crystal & symmetry & case & lab value & theory & remark & result \\
\hline
Sc$_4$Ni$_3$Si & Pmm2 & - & - & r2SCAN & the crystal is unstable & energy released on H$_2$ uptake 2.25 eV per molecule \\
AgCu$_2$PS$_4$ & Pmn2$_1$ & - & - & r2SCAN & - & ρ 4.43 g/cm³; decomposition energy (negative if stable) -2 meV atom⁻¹; atomisation energy per atom 3.57 eV per atom \\
MgV2O4 & I41/a & - & - & DFT (HSE06) & - & HSE06 band gap before the G0W0 quasiparticle correction 2.81 eV \\
delafossite CuGaO$_2$ & - & - & band gap 2.55 eV (powder, optical absorption) & HSE06 & - & calculated band gap 2.5 eV \\
HfWO$_4$ & Cmmm & (0 1 0) facet & - & r2SCAN & - & γ$_{surf}$ 1.2 J/m^2 \\
Ag$_2$HgGeSe$_3$S & P1 & - & - & HSE06 & - & calculated band gap 1.3 eV \\
V$_2$AlN & P6$_3$/mmc & - & - & r2SCAN & - & magnetization M 0.0 μ_B/atom \\
TiO & P$\bar{6}$2m & - & - & PBEsol & - & magnetization M 0.0 μ_B/atom \\
Sr4Fe6O13 & Iba2 & - & - & r²SCAN+U & - & ρ 5.09 g/cm³; decomposition energy (negative if stable) 26 meV atom⁻¹ \\
B2 TiOs & Pm$\bar{3}$m & - & - & r2SCAN & - & heat of formation -0.8 eV per atom \\
Th$_4$PS$_3$ & Pm$\bar{3}$m & - & - & r2SCAN & - & heat of formation -2.0 eV per atom \\
MnGa$_4$ & Im$\bar{3}$m & (4 1 1) facet & - & r2SCAN & - & γ$_{surf}$ 1.2 J/m^2 \\
Ni$_3$B & Pnma & (0 3 1) facet, spin-restricted & - & r2SCAN & - & electron work function 5.1 eV \\
UZrC$_2$ & R$\bar{3}$m & - & - & r2SCAN & - & magnetization M 0.0 μ_B/atom \\
CuGaSiSe$_4$ & I$\bar{4}$ & - & - & r²SCAN+rVV10 & - & magnetization M 0.0 μ_B/atom \\
Au4In3Sn2Sb & P3m1 & - & - & PBEsol & - & ρ 10.60 g/cm³; decomposition energy (negative if stable) 24 meV atom⁻¹; electronic density of states at the Fermi level N(E$_F$) 0.37 per eV per atom \\
SrCaSi & Pnma & - & - & derived from diffusion Monte Carlo on cohesion (with LDA's fixed nodes) and from the RPA on formation and cohesion (on r²SCAN's orbitals) & - & RPA underestimation of the cohesive energy 0.20 eV per atom \\
Ga2GeS & I-42d & - & - & DD-RSH-CAM with spin-orbit coupling & - & calculated band gap 1.6 eV \\
CaMg$_2$P$_2$ & P$\bar{3}$m1 & - & - & r²SCAN+rVV10 & - & heat of formation -1.1 eV per atom \\
Rb3OCl & Pnma & - & - & r2SCAN & - & compression modulus 17 GPa \\
Ga$_2$GeO$_5$ & Pnnm & - & - & derived from the RPA on formation and cohesion (on r²SCAN's orbitals) & - & RPA-calculated energy of formation per atom of oxygen -3.25 eV \\
CuAu$_2$VTe$_4$ & P$\bar{4}$2m & - & - & HSE06 with spin-orbit coupling & - & HSE06+SOC band gap 0.68 eV; signed inversion gap at the HSE06 level (positive if normal, negative if inverted) 1.06 eV \\
MnSnO$_3$ & R3c & - & - & r²SCAN+U & - & magnetization M 0.0 μ_B/atom \\
SmCoAsO & P4/nmm & - & - & HSE06 & 4f levels left out & calculated band gap 0.0 eV \\
GeAsSe & Pnna & - & - & r²SCAN+rVV10 & - & shear modulus μ 17 GPa; Young's modulus of elasticity 43 GPa \\
Cd2ZnSe2S & Cmc21 & - & - & r2SCAN & - & optical dielectric constant calculated with r2SCAN 6.06 \\
pyrochlore La$_2$Ti$_2$O$_7$ & - & - & La2Ti2O7 (P21): volume 12.65 Å³/atom (diffraction) & r2SCAN & - & mean atomic volume 13 Å³/atom \\
α-LiBO$_2$ & - & - & - & diffusion Monte Carlo on cohesion (with LDA's fixed nodes) & - & cohesive energy E$_{coh}$ from diffusion quantum Monte Carlo 5.90 eV per atom \\
CsPrZnTe$_3$ & Cmcm & - & - & HSE06+D3 & 4f moments left out & magnetization M 0.0 μ_B/atom \\
Mo$_3$CoB$_3$ & Cmcm & (1 3 0) facet, spin-restricted & - & r2SCAN & - & electron work function 4.8 eV \\
C$_2$S$_7$Cl$_6$ & P$\bar{1}$ & - & - & r²SCAN+D4 & - & shear modulus μ 4 GPa; Young's modulus of elasticity 11 GPa \\
V2CP MAX phase & P63/mmc & - & - & r²SCAN+DMFT at 600 K with a fixed double counting, paramagnetic & - & band gap of the paramagnetic state from DMFT 0.0 eV; DMFT mass renormalization 1.18; Sommerfeld coefficient γ per formula unit from DMFT 4.6 mJ/(mol K²); maximum DMFT instantaneous local moment √⟨m_z²⟩ 1.74 μ_B; DMFT long-time local moment along one axis in the paramagnetic state, maximum over sites 0.09 μ_B \\